crystal & symmetry & system & theory & remark & result & expt. \\
\hline
β-trisilicon tetranitride(0001) & - & d_slab = 5.8 Å & DFT-r2SCAN & - & theoretical lowest direct bandgap 2.734 eV & bulk Si3N4 (c (cubic), Fd-3m): band gap 4.8 eV \\
orthorhombic Nb2Mo2HfC5 & Imm2 & - & LAK & - & theoretical energy band gap 0.00 eV & - \\
PbBr2 & P3m1 & sheet, 2 layers & HSE06@PBE & - & electron affinity χ 4.02 eV & - \\
ZrWSe4 & - & ultrathin sheet & DFT-PBEsol & - & theoretical energy band gap 0.00 eV & - \\
hexagonal SrAs(10-10) & P-62m & d_slab = 21.4 Å & DFT-PBEsol & doubtful & density of states within about 0.2 eV of the Fermi energy 0.183 states/eV per atom & - \\
trigonal Si2GeSn & P3m1 & Al at the Si position (next to 1 Si and 3 Sn), 1/18 substitution & DFT-HSE06 & - & largest on-site spin moment 0.136 μ_B & - \\
monoclinic ZnNa6Ge2(010) & C2/m & d_slab = 10.4 Å & vdW-DF & doubtful & work function Φ 2.59 eV & - \\
HfTi3Si8 & Amm2 & neutral Ti vacancy (site 2 of 2), 36-atom cell & r²SCAN+rVV10 & - & density of states within about 0.4 eV of the Fermi energy 0.248 states/eV per atom & - \\
orthorhombic RuGeS & Pmn2_1 & - & DFT-PBE & - & formation energy from the elements -0.42 eV/atom & - \\
monoclinic GeSi5 & C2/m & - & MACE-MPA-0 (machine-learned potential) & - & atomic volume 20.9 Å³/atom & - \\
zinc(II) selenide(110) & - & d_slab = 6.0 Å & PBEsol+D3(BJ) & - & valence band maximum below the vacuum level 5.74 eV & ionisation energy 6.82 eV ((110) face) \\
hexagonal ZnMg2O3 & P-6m2 & Cu at the Mg position (site 2 of 3), 25% Cu substitution & DFT (LDA) & - & total spin magnetic moment of the cell 1 μ_B; largest on-site spin moment 0.596 μ_B & - \\